First-principles data

crystal & symmetry & case & functional & remark & result & measured \\
\hline
Zr2LaCsO6 & #38 & - & HSE06@PBE & - & calculated E_gap 5.0 eV & - \\
SnMnCu2Se2S2 & #42 & 1/1 superlattice & DFT-PBE & - & mean atomic volume 22 Å³ per atom & - \\
Sc2YN3 & #164 & - & hybrid DFT (HSE06) & doubtful: the step to a band edge, which was taken from another method's bands, may not hold here & calculated E_gap 0.9 eV & - \\
MoZr2HfN4 & #8 & - & MACE-MPA-0 (machine-learned potential) & - & bulk modulus 264 GPa & - \\
TiHfCN & #187 & 4/4 superlattice & DFT (LDA) & - & ρ 9.942 g/cm3; mean nearest-neighbor separation 2.161 Å; cell length a 3.072 Å; length of lattice vector c 20.63 Å; N–neighbour distance averaged over the 6 closest atoms 2.202 Å; C–neighbour distance averaged over the 6 closest atoms 2.186 Å & - \\
PtTe & - & ultrathin sheet, double layer, interlayer rotation 180°, Te at the Pt top site & WC & - & vacuum work function 4.6 eV & - \\
GeSb2Se4 & - & ultrathin sheet, parallel bilayer, Se-on-Se stacking & rev-vdW-DF2 & doubtful & vacuum work function 4.7 eV & - \\
cubic AlN & #216 & - & DFT (r2SCAN) & - & electron effective mass m* 0.37 m_0 & - \\
NiPtSe2 & - & ultrathin sheet, bilayer, 180° twist, Se on top of Se & PBE+D3(BJ) & doubtful & vacuum work function 5.1 eV & - \\
SnGeS3Se & P3m1 & 2 + 2 superlattice & optB88-vdW & - & mean atomic volume 23 Å³ per atom & - \\
ferroelectric LiNbO3 & R3c & - & GW (G0W0@PBE) & - & calculated E_gap 5.0 eV & band gap = 4.0 eV (trigonal) \\
MnP-type PdGe & Pnma & - & rVV10 & doubtful: it includes the strain energy of another functional's geometry & ΔH_f -0.4 eV per atom & - \\
CsSnClIBr & Pmmm & 1 + 1 superlattice & AM05 & - & electron effective mass m* 0.76 m_0 & - \\
HfZrCN & P3m1 & 4 + 4 superlattice & DFT-PBEsol & - & mean atomic volume 12 Å³ per atom & - \\
3R-MoSSe & R3m & - & GW (G0W0@PBE) & - & calculated E_gap 1.0 eV & MoSSe (Janus 1H monolayer, P3m1): optical gap = 1.75 eV (monolayer, 77 K, photoluminescence) \\
PbAl2GeI2 & - & ultrathin sheet, parallel bilayer, I-on-I stacking & PBE+D3(BJ) & - & cell length a 3.994 Å; mean nearest-neighbor separation 2.828 Å; thickness between the outermost atoms 21.32 Å; spacing d between monolayer centers in the bilayer 12.66 Å & - \\